Computed values

* CO2 (P42/mnm), at 6 GPa: DFT-LDA (remark: without LO-TO splitting) highest phonon wavenumber at q = 0 (without LO–TO splitting) 2400 cm-1 [experimental value: CO2 (alpha-CO2 (cubic), Pa-3): highest zone-centre phonon = 2344 cm⁻¹ (film, 65 K, infrared transmission spectroscopy)]
* In2GaAlSb4 (P-4m2): BEEF-vdW (remark: without LO-TO splitting) highest phonon wavenumber at q = 0 (without LO–TO splitting) 298 cm-1